Computed values

According to HSE06, ordered Fe$_3$Si$_{0.5}$Ge$_{0.5}$ in Pm$\bar{3}$ (1 + 1 superlattice) has a density of states within about 0.4 eV of the Fermi level of 0.274 states/eV per atom, a spin polarisation near the Fermi level of -46.06 % and a largest spin moment on one atom of 3.030 μB.
According to GAM, SrCaPd$_2$Ga in C2 (1 + 1 superlattice) has a density of states within about 0.4 eV of the Fermi level of 0.497 states/eV per atom.
At the HSE06 level, ScCoBC in Pmm2 (1 + 1 superlattice) shows a density of states within about 0.4 eV of the Fermi level of 0.321 states/eV per atom, a shear modulus (Hill average) of 48.24 GPa, a Young's modulus (Hill average) of 132.0 GPa, a Poisson's ratio (Hill average) of 0.369, a longitudinal speed of sound in a polycrystal of 6.969 km/s and a transverse speed of sound in a polycrystal of 3.178 km/s.
At the mBEEF level, Fe$_3$N in P6$_3$22 shows a density of states within about 0.4 eV of the Fermi level of 0.608 states/eV per atom, a spin polarisation near the Fermi level of -50.75 % and a largest spin moment on one atom of 2.324 μB. In experiments on it, the ordered moment is 2.2 μB (powder, for Fe, 4.2 K, time-of-flight neutron diffraction).
At the r²SCAN level, HfZrIr$_3$Ni$_3$ in Pmm2 (1 + 1 superlattice) shows a density of states within about 0.4 eV of the Fermi level of 0.745 states/eV per atom.
At the optB88-vdW level, TaMoC$_2$ in P$\bar{6}$m2 (4 + 4 superlattice) shows a density of states within about 0.4 eV of the Fermi level of 0.500 states/eV per atom.
According to r²SCAN, Hf$_2$NiCu$_3$Al$_2$ in P3m1 has a density of states within about 0.4 eV of the Fermi level of 0.396 states/eV per atom.
At the rSCAN level, PdCuTe$_2$Se$_2$ in P2/m (1 + 1 superlattice) shows a density of states within about 0.4 eV of the Fermi level of 0.518 states/eV per atom.
At the TPSS level, Nb2ZrTiSi4 in Pm shows a density of states within about 0.4 eV of the Fermi level of 0.503 states/eV per atom.
At the LDA level, Nb$_2$Mo$_2$C$_3$ in R$\bar{3}$m (2 + 2 superlattice) shows a density of states within about 0.4 eV of the Fermi level of 0.455 states/eV per atom.
At the HSE06 level, CoCu3 in I4/mmm shows a density of states within about 0.4 eV of the Fermi level of 0.251 states/eV per atom, a spin polarisation near the Fermi level of -8.16 % and a largest spin moment on one atom of 2.014 μB.
At the PBEsol level, ordered Hf$_{0.5}$Zr$_{0.5}$NiGe$_2$ in P4mm shows a density of states within about 0.4 eV of the Fermi level of 0.617 states/eV per atom.
At the LDA level, CaIrPtGe$_2$ in P4/nmm shows a density of states within about 0.4 eV of the Fermi level of 0.376 states/eV per atom.
According to optPBE-vdW, ScInTe$_2$ in P$\bar{3}$m1 (3 + 3 superlattice) has a density of states within about 0.4 eV of the Fermi level of 0.437 states/eV per atom.
According to LDA, InCu in P63/mmc has a density of states within about 0.4 eV of the Fermi level of 0.429 states/eV per atom.
At the HSE06 level, Mo2FeCoIr4 in Pmmm (1 + 1 superlattice) shows a density of states within about 0.4 eV of the Fermi level of 0.581 states/eV per atom.